Computed values

crystal, space group, case, method, remark, m_e* [m₀], measured
ZrTi3O8, P2/m, -, DFT-r2SCAN, doubtful, 0.89, -
lithium metaarsenate, R-3c, +1.5% equibiaxial strain in (0001), GLLB-SC, -, 0.56, -
GaAl5P3As3, P3m1, +2% biaxial strain in the (0001) plane, DFT (LDA), -, 0.15, -
wurtzite ZnS, P63mc, "+3% uniaxial strain along [1-100], other dimensions held", GLLB-SC, -, 0.19, unstrained ZnS (P63mc): electron mass = 0.28 m_e (experimental value quoted from Madelung's 1992 compilation)